{"compound": "rocksalt lead selenide", "system": "indium on the lead site, 1 of 16 replaced", "method": "PBEsol", "remark": "doubtful", "substitution energy [eV]": 0.50}
{"compound": "fluorite-type Ga2Au", "system": "(111) slab, slab thickness = 14.3 Å", "method": "PBE", "surface energy [J/m²]": 0.60}
{"compound": "orthorhombic NbTiO4", "space_group": "Cmmm", "system": "(100) slab, slab thickness = 9.9 Å", "method": "LDA", "work function [eV]": 5.29}
{"compound": "hexagonal SiC (silicon carbide)", "space_group": "P63/mmc", "system": "(10-10) slab, slab thickness = 5.0 Å", "method": "PET-OMat-S (machine-learned potential)", "surface energy [J/m²]": 2.37, "experiment": "SiC (hexagonal, P63mc): mean surface energy = 3 J/m²"}
{"compound": "rhombohedral In2TeSe", "space_group": "R3m", "system": "2D sheet, 1-layer-thick film", "method": "r2SCAN+D3(BJ)", "remark": "doubtful", "electron affinity [eV]": 4.02}
{"compound": "orthorhombic Al2SiO5", "space_group": "Cmcm", "method": "LDA", "volume [Å³ per atom]": 9.1, "experiment": "Al2SiO5 (P-1): volume = 9.14 Å³/atom (diffraction)"}
{"compound": "hexagonal SnGe", "space_group": "P63/mmc", "system": "(11-20) slab, slab thickness = 9.7 Å", "method": "r2SCAN+SOC", "remark": "doubtful: it includes the strain energy of another functional's geometry", "surface energy [J/m²]": 0.60}
{"compound": "zinc-blende AlAs", "space_group": "F-43m", "system": "(110) surface, 6.1 Å film", "method": "MACE-MPA-0 (machine-learned potential)", "surface energy [J/m²]": 0.65}
{"compound": "CdZnO2", "space_group": "P3m1", "system": "(11-20) surface, 10.1 Å film", "method": "PBEsol", "surface energy [J/m²]": 0.73}
{"compound": "WSiC2", "space_group": "P3m1", "system": "(11-20) surface, 6.2 Å film", "method": "PBE", "density of states within about 0.2 eV of the Fermi level [states/eV per atom]": 0.279}
{"compound": "AlGaO3", "system": "(0001) surface slab, about 9 Å thick, with bismuth in place of the outermost gallium", "method": "HSE06@PBE", "theoretical smallest direct gap [eV]": 4.757}
{"compound": "orthorhombic InCuSSe", "space_group": "Pmm2", "system": "neutral copper vacancy, 32 atoms/cell", "method": "PBEsol", "mean outward shift of the defect site's first shell of neighbours [Å]": -0.067, "largest shift of a host atom [Å]": 0.147}
{"compound": "trigonal MgCd5S5Se", "space_group": "P31m", "system": "(10-10) slab, slab thickness = 6.2 Å", "method": "r2SCAN+D3(BJ)-ATM", "electron affinity [eV]": 3.73}
{"compound": "rhombohedral Zn2STe", "space_group": "R3m", "system": "(11-20) slab, slab thickness = 8.1 Å", "method": "LDA", "remark": "doubtful: it includes the strain energy of another functional's geometry", "surface energy [J/m²]": 0.41}
{"compound": "trigonal NbTaS3Se", "space_group": "P3m1", "method": "PBE", "remark": "doubtful", "density of states within about 0.4 eV of the Fermi level [states/eV per atom]": 0.646}
{"compound": "CsCl-type TiCo", "system": "(110) slab, slab thickness = 12.7 Å", "method": "PBE", "surface energy [J/m²]": 1.85}
{"compound": "rhombohedral BiNaTe2", "space_group": "R3m", "system": "(11-20) slab, slab thickness = 7.9 Å", "method": "PBEsol", "mean distance to the nearest neighbour [Å]": 2.877, "distance between the film's outermost nuclei [Å]": 5.662, "shortest distance between two atoms [Å]": 2.789}
{"compound": "B27 titanium monosilicide", "system": "(100) slab, slab thickness = 13.1 Å", "method": "revPBE", "density of states within about 0.2 eV of the Fermi level [states/eV per atom]": 0.541}
{"compound": "monoclinic Ga3In3Se2Te4", "space_group": "Cm", "method": "PET-OMat-S+D3(BJ) (machine-learned potential)", "lowest optical phonon at the zone centre (negative if imaginary) [cm⁻¹]": 34.01}
{"compound": "AlScY2O6", "system": "(11-20) surface slab, film thickness ~8 Å", "method": "optB88-vdW", "ionization potential [eV]": 6.45}
{"compound": "trigonal AlIn2As2Sb", "space_group": "P3m1", "system": "(11-20) slab, slab thickness = 8.6 Å", "method": "PBE", "electron affinity [eV]": 3.86}
{"compound": "MnNiAgGa", "space_group": "P4mm", "method": "PBE", "volume [Å³ per atom]": 14.2}
{"compound": "LiNb2O5", "space_group": "Pmmn", "system": "(010) surface, 18.2 Å film", "method": "PBE", "remark": "doubtful: it includes the strain energy of another functional's geometry", "surface energy [J/m²]": 0.47}
{"compound": "trigonal CrZrHfN3", "space_group": "P3m1", "system": "neutral chromium vacancy, 24 atoms/cell", "method": "PBE", "mean outward shift of the defect site's first shell of neighbours [Å]": 0.094, "largest shift of a host atom [Å]": 0.100}
{"compound": "L12 Au3Pt", "method": "PBE", "volume [Å³ per atom]": 17.6}
{"compound": "CuY", "system": "(110) surface slab, film thickness ~7 Å", "method": "LDA", "work function [eV]": 3.44}
{"compound": "trigonal Mo4S7Se", "space_group": "P3m1", "system": "neutral interstitial hydrogen, 48 atoms/cell", "method": "PBE+D3(BJ)", "largest shift of a host atom [Å]": 0.076}
{"compound": "wurtzite CdS", "space_group": "P63mc", "method": "PBEsol", "lattice constant a [Å]": 4.131, "lattice constant c [Å]": 6.722, "density [g/cm³]": 4.830, "mean distance to the nearest neighbour [Å]": 2.525, "mean distance from Cd to its 4 nearest neighbours [Å]": 2.527, "experiment": "a = 4.137, c = 6.716 Å (300 K), density = 4.9 g/cm³ (greenockite, 298 K, specific gravity)"}
{"compound": "tetragonal Co3V", "space_group": "I4/mmm", "system": "(100) slab, slab thickness = 6.9 Å", "method": "PBEsol", "remark": "doubtful", "surface energy [J/m²]": 3.25}
{"compound": "monoclinic Sn2Ge2TeSe3", "space_group": "Cm", "method": "PBE", "remark": "doubtful", "hole mass (harmonic mean over directions) [m_e]": 0.207}
{"compound": "HfSSe", "space_group": "P-3m1", "method": "PBEsol", "theoretical widest gap near the Fermi level [eV]": 0.217, "theoretical gap between filled and empty levels [eV]": 0.217}
{"compound": "AlSc2N3", "system": "(001) surface slab, film thickness ~13 Å", "method": "PBE", "electron affinity [eV]": 2.91}